Computed values

* NaAsTe2 (space group I41md): r2SCAN meta-GGA magnetic moment per atom 0.00 μ_B/atom
* HgS (space group C2/c), (100) slab: r2SCAN meta-GGA IP 6.05 eV; vs experiment: HgS (phase not stated): ionisation energy = 5.9 eV (photoelectric threshold)
* Ge4S5 (space group C2/m), start: r²SCAN: G0W0 from r2SCAN inelastic lifetime τ of 2 eV electrons in the G0W0 approximation 13.9 fs, G0W0 electron inelastic scattering length at 2 eV 7.4 nm, hot-hole lifetime at 2 eV (G0W0) 6.2 fs, hot-hole inelastic mean free path λ_h at 2 eV from one-shot GW 2.5 nm, G0W0 electron inelastic scattering length at 5 eV 1.2 nm
* Be2ClF7 (space group Cc): BSE on r2SCAN chlorine K-edge XANES linear dichroic signal 2.10 Mb, Bethe-Salpeter exciton binding energy E_b of the first Cl 1s absorption peak 7.0 eV
* MnPdPt2O6 (space group P2/m): r2SCAN+U average volume per atom 11.4 Å3/atom
* K3Ni2O4 (space group Cmcm), temperature: 300: Boltzmann equation in PET-OMat, on a structure that the potential relaxed and DFT didn't (remark: without scattering by spins) κ_L along b at 300 K (BTE, MLIP) 1.53 W/(m·K), κ_L along c at 300 K (MLIP-BTE) 4.41 W/(m·K)
* Ni3ZnAlGe5 (space group Immm), (112) slab, spin-restricted: DFT (PBEsol) γ_surf 1.00 J m-2
* hexagonal Ag2O (space group P-3m1): r2SCAN+rVV10 plasma frequency anisotropy ω_p,mid/ω_p,max along the principal axes 1, flat-surface solar absorptance 49 %, visible light transmittance of a film 10 nm thick 58 %, quasi-static Q_LSPR (−ε_1/ε_2) at 633 nm 0.28, power reflection coefficient at 633 nm 42 %, difference in %R between polarizations (λ = 633 nm) 7 points
* alpha-PdCl2: r2SCAN meta-GGA average volume per atom 24.5 Å3/atom; vs experiment: volume = 23.33 Å³/atom (diffraction)
* HfZr2Pd (space group Cmcm): r2SCAN, from the Fermi surface mean free-carrier plasma frequency ω_pl 2.49 eV
* Sr8Ga2O (space group C2/m): Meep, on r2SCAN+rVV10 wire-grid extinction ratio (ER) at λ = 248 nm 9.4 dB, transmission of the wire grid at 248 nm 37 %
* SrNd3Te4 (space group R-3m): r2SCAN meta-GGA difference in %R between polarizations (λ = 633 nm) 21 points, mean interband contribution to Im ε between 800 and 2500 nm 18.0, average 700–1350 nm optical absorption per particle volume for a small spherical nanoparticle in water 27.6 μm² per μm³, average 400–700 nm optical absorption per particle volume for a small spherical nanoparticle in water 12.9 μm² per μm³
* LaGaGeO5 (space group Pbam): r2SCAN meta-GGA average volume per atom 11.9 Å3/atom
* MgGeWO6 (space group P42nm), temperature: 300: Boltzmann equation in r2SCAN+U κ_l,avg at T = 300 K from r²SCAN+U 11.3 W/(m·K), lattice thermal conductivity along the least conductive direction at 300 K (BTE, r2SCAN+U) 9.49 W/(m·K), r2SCAN+U Boltzmann-transport phonon thermal conductivity anisotropy factor (highest/lowest direction) at T = 300 K 1.29, average phonon linewidth-to-frequency ratio at 300 K from the Boltzmann transport equation with r2SCAN+U 1.57 %, κ_C/(κ_P + κ_C) at T = 300 K (r2SCAN+U phonon BTE) 4.75 %
* MnCu (space group P4/nmm): r2SCAN meta-GGA computed E_g 0.00 eV
* Hg2PoSe (space group P2/m): r2SCAN+rVV10 average volume per atom 31.6 Å3/atom
* rhombohedral Bi2Te3 (space group R-3m), temperature: 300, bands: hse06, carriers: electrons, doping: 19: perturbation theory (r2SCAN) clamped-ion permittivity ε_∞ used for AMSET transport calculations 24.0
* In4Se2S3 (space group C2/m): r2SCAN+rVV10, from the optical spectrum free-carrier plasma energy 3.67 eV
* LiZn2Ga5P8H4 (space group I-4m2): r2SCANh total (electronic + ionic) dielectric constant 10.0
* LaCr3O6 (space group C2/m): r2SCAN+U average volume per atom 12.7 Å3/atom
* Sc2CF2 (space group P-3m1): r2SCAN meta-GGA E_f -2.70 eV per atom
* La2Si2N4S (space group P21), (101) surface: DFT (PBEsol) γ_surf 1.16 J m-2
* CdSiAs2 (space group Pna21): r2SCAN meta-GGA magnetic moment per atom 0.00 μ_B/atom
* BaTeO3 (space group R3m): r2SCAN, of the electrons alone, at long wavelengths n_max − n_min 0.115, refractive index 2.112